{"compound": "Mn4Al5Cr3O16", "space_group": "P2", "method": "r2SCAN meta-GGA", "net magnetic moment μ [Bohr magnetons per atom]": 0.04}
{"compound": "LuLaO2F2", "space_group": "No. 13", "method": "HSE06 hybrid DFT", "mean atomic volume [A^3/atom]": 15.1}
{"compound": "ZrSmF7", "space_group": "No. 4", "method": "the free ion's multiplets", "μ_eff (free f ion, 300 K) [μB]": 1.6}
{"compound": "Au3BiF6", "space_group": "No. 229", "method": "r2SCAN meta-GGA", "formation energy [eV per atom]": -1.22}
{"compound": "rocksalt manganous oxide", "space_group": "No. 225", "system": "start: r²SCAN", "method": "spin-polarised G0W0@r²SCAN (with PBEsol+U's spin-orbit coupling added)", "r2SCAN+G0W0 band gap with SOC [eV]": 2.76, "conduction band edge spin splitting (r2SCAN+G0W0 with SOC) [eV]": 0.00, "position of the lowest empty d state relative to the CBM from r²SCAN-based G₀W₀ with spin-orbit coupling [eV]": 1.79}
{"compound": "CaSr", "space_group": "No. 187", "method": "DFT (PBE)", "formation energy [eV per atom]": 0.03}
{"compound": "MnO2", "space_group": "P21/c", "method": "r2SCAN meta-GGA", "mass per unit volume [g/cm³]": 5.32, "E_hull (compound itself excluded from the hull) [meV/atom]": 13, "cohesion energy [eV per atom]": 4.96, "experiment": "MnO2 (phase not stated): density = 5 g/cm³ (298 K), cohesive energy = 1299.1 kJ/mol (298.15 K, atomisation enthalpy at 298 K)"}
{"compound": "Ir2PbSe3", "space_group": "No. 4", "method": "HSE06 hybrid DFT", "calculated E_g [eV]": 0.00}
{"compound": "RbCs2I3", "space_group": "No. 71", "method": "the Bethe-Salpeter equation (on r²SCAN's bands)", "lowest singlet exciton binding energy from the Bethe–Salpeter equation [eV]": 0.761, "splitting between the lowest singlet and the lowest bright exciton [meV]": 0.000, "E(first non-dark singlet) − E(S_1) [meV]": 0.000, "first bright exciton's total oscillator strength [per nm³]": 1.93, "oscillator strength f of the lowest-energy bright exciton, maximized over light polarization [per nm³]": 5.8}
{"compound": "TlIBr2", "space_group": "R-3m", "method": "r²SCAN+rVV10", "mass per unit volume [g/cm³]": 4.52, "E_hull (compound itself excluded from the hull) [meV/atom]": 104, "cohesion energy [eV per atom]": 2.10}
{"compound": "RhBa2O4", "space_group": "No. 139", "system": "double counting: following, kelvin: 600", "method": "PBEsol+DMFT at 600 K, paramagnetic", "paramagnetic DMFT band gap [eV]": 0.0, "DMFT mass enhancement 1/Z": 1.6, "DMFT electronic specific heat coefficient per formula unit [mJ/(mol K²)]": 19.6, "largest long-lived local moment of the paramagnet along a single axis from dynamical mean-field theory [μB]": 0.4, "largest instantaneous local magnetic moment along one axis from DMFT [μB]": 1.37}
{"compound": "Ni9Mn8Li10Ge9", "space_group": "No. 119", "method": "r2SCAN meta-GGA", "max. atomic moment [μB]": 3.70, "saturation magnetization [T]": 0.81, "absolute spin polarisation at the Fermi level [%]": 23, "FM stabilisation energy against the most favourable competing order [meV per magnetic atom]": 133}
{"compound": "NaOsO3", "space_group": "Pnna", "method": "r2SCAN meta-GGA", "formation energy [eV per atom]": -1.43}
{"compound": "Ru7Sc4SiAs5", "space_group": "No. 129", "method": "r2SCAN meta-GGA", "mean atomic volume [A^3/atom]": 15.5}
{"compound": "Tc2CaSrO6", "space_group": "No. 26", "method": "r2SCAN meta-GGA", "mean atomic volume [A^3/atom]": 12.0}
{"compound": "ScPbO2F", "space_group": "No. 74", "method": "HSE06 hybrid DFT", "calculated E_g [eV]": 3.81}
{"compound": "Mn6Sr2BaN6", "space_group": "No. 148", "method": "r²SCAN+rVV10", "calculated E_g [eV]": 0.10}
{"compound": "thallous fluoride", "space_group": "No. 194", "method": "r²SCANh", "mean atomic volume [A^3/atom]": 21.4, "experiment": "TlF (Pma2): volume = 21.63 Å³/atom (diffraction)"}
{"compound": "GeSiH2Cl6", "space_group": "No. 31", "method": "r²SCAN+rVV10", "calculated direct gap E_g^dir [eV]": 5.49}
{"compound": "ZnNaP", "space_group": "No. 129", "method": "HSE06 hybrid DFT", "calculated direct gap E_g^dir [eV]": 1.77}
{"compound": "Bi3Ca5Br", "space_group": "No. 193", "method": "r2SCAN meta-GGA", "calculated E_g [eV]": 0.08}
{"compound": "KBBr4", "space_group": "No. 40", "method": "DFT (PBE)", "net magnetic moment μ [Bohr magnetons per atom]": 0.00}
{"compound": "Bi2SrO6", "space_group": "No. 162", "method": "HSE06 hybrid DFT", "calculated direct gap E_g^dir [eV]": 2.91}
{"compound": "VAgCl6", "space_group": "No. 148", "method": "r2SCAN meta-GGA", "electronic part of the relative permittivity at the r²SCAN level": 11.57}